NiRh2S4 (Fd-3m): theory against experiment

Lattice constant a. Calculations give 9.58 Å with PBEsol, 9.664 Å with r2SCAN and 9.724 Å with PBE. In the lab it is 9.64 Å (spinel, impure sample) and 9.71 Å (cubic spinel, ceramic, X-ray diffraction).